{"compound": "Mg2Pt2SiSn", "space_group": "I-42d, No. 122", "method": "DFT (r2SCAN)", "volume per atom [Å3/atom]": 19.0}
{"compound": "ThPtAuGe2", "space_group": "I4mm", "method": "r2SCAN+rVV10", "magnetic moment per atom [Bohr magnetons per atom]": 0.00}
{"compound": "Cu(111)-supported Cu3Pd overlayer (applied strain +2%, 400 °C, 100 Pa)", "method": "VASP (RPBE)", "remark": "counted from water less hydrogen", "ΔE(O*) [eV]": 1.16}
{"compound": "rhombohedral perovskite AlBiO3", "method": "r2SCAN+D4", "enthalpy of formation [eV per atom]": -2.33}
{"compound": "Cr(III)-doped K2NaGaF6 pressurized to 1 GPa", "method": "Our DFT code and PySCF (periodic CASCI)", "position of the ²E level [eV]": 1.958, "⁴T_2 absorption [eV]": 1.879, "energy of the emitted photon [eV]": 1.501}
{"compound": "HfO2: the (−111) surface of monoclinic HfO2 with 1 C, 1 O and 2 H added, structure 4b04a5", "method": "Our DFT code (PBEsol)", "energy relative to the starting structure [eV]": -3.63}
{"compound": "primitive tetragonal B4ErRh4", "method": "DFT (r2SCAN)", "mass per unit volume [g/cm^3]": 9.97, "decomposition energy (negative if stable) [meV per atom]": 16, "electronic density of states at the Fermi level N(EF) [per eV per atom]": 0.46}
{"compound": "MoC on 2.5 nm HfO2 and 0.7 nm SiO2, oxygen plane with 3 N, contact plane with 4 Al", "method": "DFT (PBE)", "ideal work of adhesion [J/m²]": 6.02}
{"compound": "NaSi", "space_group": "C2/c, No. 15", "system": "H interstitial", "method": "the study of a defect (r2SCAN, against HSE06's band edges)", "defect formation energy at mid-gap under the most favorable growth conditions [eV]": 1.14}
{"compound": "Cs3GdO5Rb4", "space_group": "P1, No. 1", "method": "DFT (r2SCAN)", "enthalpy of formation [eV per atom]": -1.62}
{"compound": "Cl2O2Sr2", "space_group": "C2/m, No. 12", "method": "r2SCAN+rVV10", "volume per atom [Å3/atom]": 21.6}
{"compound": "AlGaO6Sc2", "space_group": "P-6m2, No. 187", "method": "r2SCAN+rVV10", "volume per atom [Å3/atom]": 10.6}
{"compound": "tantalum-doped WS2 with a dopant concentration of 10^20 cm⁻³, grown at 900 °C and anion share 0.8", "method": "HSE06 with PBEsol spin-orbit shift", "acceptor ionization energy EA [eV]": 0.189}
{"compound": "KNa2CuO2", "space_group": "I4/mmm", "method": "r2SCAN+rVV10", "magnetic moment per atom [Bohr magnetons per atom]": 0.00}
{"compound": "AsOPa", "space_group": "P4/nmm, No. 129", "system": "ion: Cu, by: interstitial, directions: 1", "method": "r2SCAN (on a learned potential's structures, which DFT didn't relax again where its forces were small, with any size correction from that potential's own relaxations)", "Cu interstitial migration energy Em [eV]": 2.38}
{"compound": "B2Ir2NdRh", "space_group": "Cmmm, No. 65", "method": "DFT (r2SCAN)", "mass per unit volume [g/cm^3]": 13.27, "decomposition energy (negative if stable) [meV per atom]": 31, "electronic density of states at the Fermi level N(EF) [per eV per atom]": 0.36}
{"compound": "CH3SeH at a Sn–Ge heterodimer on −3%-strained Ge(100)", "method": "PySCF (PBE-D3)", "binding energy of the undissociated molecule [eV]": 0.723, "Ea (H transfer) [eV]": 0.163, "BE of the dissociated adsorbate [eV]": 1.87, "energy released on dissociation [eV]": 1.15}
{"compound": "InO4P", "space_group": "I41/amd, No. 141", "method": "DFT (PBEsol)", "volume per atom [Å3/atom]": 11.1, "measured": "InO4P (Cmcm): volume = 11.75 Å³/atom (diffraction)"}
{"compound": "Pt3Sc2Zr3", "space_group": "P63/mcm, No. 193", "method": "DFT (r2SCAN)", "magnetic moment per atom [Bohr magnetons per atom]": 0.00}
{"compound": "EuFSi", "space_group": "R-3m, No. 166", "method": "DFT (r2SCAN)", "mass per unit volume [g/cm^3]": 5.80, "decomposition energy (negative if stable) [meV per atom]": 69, "E_coh [eV per atom]": 4.84, "electronic density of states at the Fermi level N(EF) [per eV per atom]": 0.44}
{"compound": "F7LaPb2", "space_group": "Imm2, No. 44", "method": "DFT (r2SCAN)", "volume per atom [Å3/atom]": 15.7}
{"compound": "HfPd2Pt", "space_group": "P4/mmm, No. 123", "method": "DFT (r2SCAN)", "mass per unit volume [g/cm^3]": 15.34, "decomposition energy (negative if stable) [meV per atom]": -2, "E_coh [eV per atom]": 6.04, "electronic density of states at the Fermi level N(EF) [per eV per atom]": 0.11}
{"compound": "Be3O4Sr", "space_group": "P-62c, No. 190", "method": "DFT (r2SCAN)", "enthalpy of formation [eV per atom]": -2.99}
{"compound": "As4KrO6Xe(001) surface", "space_group": "P1, No. 1", "method": "HSE06, with the vacuum from r2SCAN+rVV10", "ionisation potential at the HSE06 level [eV]": 6.84, "EA (HSE06, most stable surface) [eV]": 1.25}
{"compound": "As in AlN", "method": "VASP (PBE+U)", "defect energy level relative to the valence band maximum [eV]": 0.8096, "hole capture barrier ΔEb [eV]": 0.123, "deep-level transient spectroscopy (DLTS) peak temperature [K]": 436, "electron radiative capture coefficient [10⁻¹³ cm³/s]": 3.68}
{"compound": "CaNi4In", "space_group": "F-43m", "system": "(100) surface", "method": "DFT (r2SCAN)", "E_surf [J/m²]": 1.47}
{"compound": "Be2IrSr(10-17) surface", "space_group": "R-3m, No. 166", "method": "DFT (r2SCAN)", "E_surf [J/m²]": 1.08}
{"compound": "lithium-doped ZnTe with a dopant concentration of 10^19.7 cm⁻³, grown at 900 °C and anion share 1", "method": "HSE (33% exact exchange) with PBEsol spin-orbit shift", "acceptor ionization energy EA [eV]": 0.0447}
{"compound": "SiThU", "space_group": "P4/nmm, No. 129", "method": "DFT (r2SCAN)", "volume per atom [Å3/atom]": 24.3}
{"compound": "Cu2O2Sr", "space_group": "I41/amd, No. 141", "system": "N substituting for O", "method": "r2SCAN, against HSE06's band edges", "EA − EV [eV]": 1.41, "ionisation energy of the defect's deepest level with respect to the closer band edge [eV]": 1.41}
{"compound": "NiY", "space_group": "Pm-3m, No. 221", "method": "DFT (PBE)", "enthalpy of formation [eV per atom]": -0.38}
{"compound": "Mo Σ3(111) with B", "method": "VASP (PBEsol)", "ideal work of adhesion [J/m²]": 5.03, "grain boundary segregation energy [eV per solute]": -2.72, "embrittling potency [eV per solute]": -0.891, "segregation energy of the most weakly bound solute [eV]": -2.72}